TeMoO6 (P4/mbm) (at 20 GPa) was studied in r2SCAN meta-GGA (remark: doubtful), where its electron effective mass equals 0.18 m_e.

Within MACE-MPA-0 (machine-learned potential), cubic Sr2NiWO6 (-1.6% equibiaxial strain in (111)) is found to have an energy relative to the unstrained cell of 6.092 meV/atom and a mean in-plane stress, positive in tension of -4.892 GPa.

Al4PSb3 (P-4m2, No. 115) was studied in SevenNet-0+D3(BJ) (machine-learned potential), where its volume equals 26.4 Å³/atom.

Within RPBE+D3, InSe (F-43m, No. 216) is found to have a density of states within about 0.2 eV of the Fermi level of 0.592 states/eV per atom, a mean Fermi velocity of 4.787 10⁵ m/s and an energy relative to the R3m structure of 259.7 meV/atom.

BaFI (P4/nmm) (on the lattice of BaFBr) was studied in PW91, where its hole mass (harmonic mean over directions) equals 0.801 m_e.

As measured, WSe2 (P63/mmc) has a highest zone-centre phonon of 310 cm⁻¹ (resonant Raman scattering). 2H-WSe2 was studied in optB88-vdW (remark: without LO-TO splitting), where its highest zone-center phonon equals 295 cm-1.

Ta2Nb3N5 (P-6m2) was studied in DFT-LDA, where its density of states within about 0.2 eV of the Fermi level equals 0.086 states/eV per atom.

Within AM05, PtLiSi (F-43m, No. 216) (+3% equibiaxial strain in (001)) (remark: without LO-TO splitting) is found to have a highest zone-center phonon of 455 cm-1.

Within GGA-PBE, Ti2NBr (P-6m2, No. 187) (-1% equibiaxial strain in (0001)) is found to have a volume of 13.6 Å³/atom.

Within DFT-LDA, SnGe3SSe3 (Pm, No. 6) is found to have a hole mass (harmonic mean over directions) of 0.305 m_e.

Within rev-vdW-DF2, NbWS3Te (P3m1, No. 156) (remark: doubtful: it includes the strain energy of another functional's geometry) is found to have a formation energy of -0.84 eV/atom.

Within MACE-MPA-0 (machine-learned potential), BaSrPb2O6 (P4/mmm) (remark: without LO-TO splitting) is found to have a highest zone-center phonon of 642 cm-1.